DFT results

RS-DDH predicts that SrCuSeF (space group P4/nmm, tetragonal) ((001)-plane biaxial strain: -1.5%) has a computed energy gap of 2.67 eV. In experiments on SrCuSeF (P4/nmm), the band gap is 2.8 eV (film, UV-vis-NIR optical transmission).
HSE gives MnPt₆Ni (space group P4/mmm, tetragonal) a computed energy gap of 0.00 eV.
HLE17 predicts that CoNiCuAl₂ (space group P3m1, trigonal) has a computed energy gap of 0.00 eV.
LDA gives pyrochlore Bi₂Sn₂O₇ (space group Fd3̄m, cubic) (under uniaxial strain of -2% in the [110] direction) a computed energy gap of 2.71 eV. When unstrained Bi2Sn2O7 (phase not stated) is measured, the optical gap is 2.75 eV (Tauc plot, hydrothermal powder, UV-vis diffuse reflectance).
mTASK predicts that Ti₅Ta (space group P6̄2m, hexagonal) (under uniaxial strain of -2.4% in the [0001] direction) has a computed energy gap of 0.00 eV.
mBEEF predicts that Mo2AlN (space group P63/mmc) has a computed energy gap of 0.00 eV.
WC gives BaTiO3 (space group Amm2) a computed energy gap of 2.04 eV. When BaTiO3 (tetragonal, P4mm) is measured, the band gap is 3.2 eV (approximate).
M05-2X gives La₂PbI₂ (space group R3̄m, rhombohedral) (+1% biaxial strain parallel to (001), zero out-of-plane strain) a computed energy gap of 2.81 eV.
HSE predicts that ordered ScTa₀.₅Nb₀.₅O₄ (space group Pnc2, orthorhombic) (P = 8 GPa) has a computed energy gap of 4.56 eV.
HSE gives ordered Ba₀.₇₅Ca₀.₂₅Te₀.₅Se₀.₅ (space group Ima2, orthorhombic) a computed energy gap of 2.40 eV.
vdW-DF3-opt2 predicts that NaAu₃ZrTe₄ (space group Imm2, orthorhombic) has a computed energy gap of 0.26 eV.
HSE predicts that Ba3SrMg2Si4O14 (space group Cm) has a computed energy gap of 6.29 eV.
HSE06+D3 predicts that ordered Sb₂S₀.₅Se₁.₅Te (space group R3m, rhombohedral) has a computed energy gap of 0.72 eV.
GGA-PBEsol predicts that SbGa4PAs4 (space group R3m) has a computed energy gap of 0.00 eV.
GGA-PBEsol predicts that Pb₃Hg₂S₄Te (space group R3m, rhombohedral) (P = 2 GPa) has a computed energy gap of 0.00 eV.
r2SCAN+rVV10 predicts that TaWMo₂Se₈ (space group P6̄m2, hexagonal) (+3% biaxial strain parallel to (0001), zero out-of-plane strain) has a computed energy gap of 0.00 eV.